DFT results

GFN1-xTB (tight binding) gives monoclinic ordered Si0.5Ge0.5 (C2/m) an effective mass of electrons of 0.32 m₀.
HSE06 predicts that hexagonal AlPN2 (P-6m2) has a calculated band gap of 0.00 eV.
PBE gives cubic OsSr2NaS6 (Fm-3m) (at 3 GPa) a calculated band gap of 0.00 eV.
rev-vdW-DF2 gives Ga2B4N3P3 (P3m1) an average volume per atom of 12.1 Å^3/atom.
PBE predicts that rhombohedral ordered SnS1.25Se0.75 (R3m) (-0.8% biaxial strain in the (0001) plane) has a calculated minimum direct band gap of 0.536 eV. Measurements on unstrained SnS1.25Se0.75 (alloy, P-3m1) find an optical gap of 1.71 eV (300 K, piezoreflectance).
HSE06 gives orthorhombic GaCuAsBr (I212121) (-2.25% uniaxial strain along [100]) a calculated band gap of 0.97 eV.
PBEsol predicts that monoclinic Co5Fe3 (Pm) has a lattice parameter a of 4.013 Å, a b-axis length of 2.718 Å, a c of 7.907 Å, a D_calc of 8.916 g/cm³, an avg. NN distance r_NN of 2.396 Å and a lattice angle β of the conventional cell of 93.56 deg.
B3PW91 predicts that ZnSe (zinc selenide) (+2% uniaxial strain along [111], other dimensions held) has a calculated band gap of 2.40 eV. Experimentally, unstrained ZnSe (F-43m) has a band gap of 2.58 eV (298 K, direct).
HSE06+D3(BJ) gives a two-dimensional (2D) nanosheet of SnPbI6 (+1.2% biaxial strain in its plane) a calculated minimum direct band gap of 1.799 eV.
LDA predicts that a two-dimensional (2D) nanosheet of Sn3HfS8 (-1% biaxial strain in its plane) has a calculated band gap of 0.76 eV.
PBE gives Ru2Si5 (P4/mmm) (on the lattice of Fe2Si5) an avg. NN distance r_NN of 2.298 Å and an average Ru-site bond length (first coordination sphere) of 2.477 Å.
PBE predicts that a sheet of TiSnSe4 (+4% biaxial strain in its plane) has an avg. NN distance r_NN of 2.645 Å, a vertical distance between the top and bottom atoms of 3.025 Å, a distance from tin to the closest atom in its first coordination shell of 2.747 Å and a longest center-to-vertex distance in the Sn coordination polyhedron of 2.830 Å.